When orthorhombic PbPd2O3 in Cmmm is calculated with MACE-MPA-0 (machine-learned potential), the frequency of the lowest Γ-point optical mode (negative values denote imaginary frequencies) is -224.9 cm^-1.
When 2H-MoTe2 in P6_3/mmc ([11-20] axis strained uniaxially by -1%) is calculated with rev-vdW-DF2, the frequency of the lowest Γ-point optical mode (negative values denote imaginary frequencies) is 24.26 cm^-1.
We ran PBEsol on quartz (SiO2) in P3_221 (under biaxial strain of -1.2% in the (0001) plane) and found that its frequency of the lowest Γ-point optical mode (negative values denote imaginary frequencies) is 124.9 cm^-1, its ⟨ε∞⟩ is 2.513, its directionally averaged long-wavelength refractive index is 1.585 and its linear birefringence (e-ray index minus o-ray index) is 0.015. When unstrained SiO2 (quartz, P3121) is measured, the refractive index is 1.553 (at 589.3 nm, 293 K) and the size of the birefringence is 0.0088 (single crystal, at 1000 nm). When unstrained SiO2 (α-quartz, P3121) is measured, the electronic permittivity is 2.4.
We ran PBE on cubic K2SiF6 in Fm-3m (+3% biaxial strain in the (001) plane) and found that its frequency of the lowest Γ-point optical mode (negative values denote imaginary frequencies) is -29.51 cm^-1, its ⟨ε∞⟩ is 1.827, its directionally averaged long-wavelength refractive index is 1.351 and its linear birefringence (e-ray index minus o-ray index) is -0.003. Measurements on unstrained K2SiF6 (Fm-3m) find a refractive index of 1.34 (at 589 nm).
We ran r2SCAN on a sheet of InGaSe2 (+1.5% biaxial strain in its plane) and found that its frequency of the lowest Γ-point optical mode (negative values denote imaginary frequencies) is 46.17 cm^-1.
When ZrTiCo2As2 in P-4m2 is calculated with PBEsol, the frequency of the lowest Γ-point optical mode (negative values denote imaginary frequencies) is 141.8 cm^-1, the ⟨ε∞⟩ is 18.73 and the directionally averaged long-wavelength refractive index is 4.328.
We ran PET-OMAD-S (machine-learned potential) on orthorhombic RuPdGe2 in Pmc2_1 and found that its frequency of the lowest Γ-point optical mode (negative values denote imaginary frequencies) is 92.44 cm^-1.
We ran PET-OMat-S (machine-learned potential) on ZrTa in P-3m1 and found that its frequency of the lowest Γ-point optical mode (negative values denote imaginary frequencies) is -72.93 cm^-1.
When trigonal Te in P3221 (-1.5% biaxial strain in the (0001) plane) is calculated with vdW-DF2 (remark: doubtful: it relaxed to a cell whose proportions differ from the given one's by over 8%), the frequency of the lowest Γ-point optical mode (negative values denote imaginary frequencies) is 68.41 cm^-1.
We ran SevenNet-l3i5 (machine-learned potential) on trigonal RuWCN in P3m1 and found that its frequency of the lowest Γ-point optical mode (negative values denote imaginary frequencies) is -35.92 cm^-1.
When Ruddlesden-Popper Sr2TiO4 in I4/mmm ((100) in-plane biaxial strain of +1.5%, no out-of-plane cell relaxation) is calculated with PBEsol, the frequency of the lowest Γ-point optical mode (negative values denote imaginary frequencies) is 67.80 cm^-1.
We ran PBE on tetragonal In4GaAs2Bi3 in I-4m2 (remark: doubtful: differences from other cells or methods may come from unequal k-meshes, smearings or other settings) and found that its frequency of the lowest Γ-point optical mode (negative values denote imaginary frequencies) is 18.39 cm^-1.
We ran MEAM (force field) on CrFe2CoNi8 in P4/mmm and found that its frequency of the lowest Γ-point optical mode (negative values denote imaginary frequencies) is 101.7 cm^-1.
When YCoGa5 in P4/mmm (at 1.5 GPa) is calculated with PBE, the frequency of the lowest Γ-point optical mode (negative values denote imaginary frequencies) is 85.85 cm^-1.
When TiW in Cmmm is calculated with PET-MAD-S 1.6 (machine-learned potential), the frequency of the lowest Γ-point optical mode (negative values denote imaginary frequencies) is 141.2 cm^-1.
When Ge3Si5 in Amm2 (-1.6% uniaxial strain along [010]) is calculated with SevenNet-l3i5 (machine-learned potential), the frequency of the lowest Γ-point optical mode (negative values denote imaginary frequencies) is 91.09 cm^-1.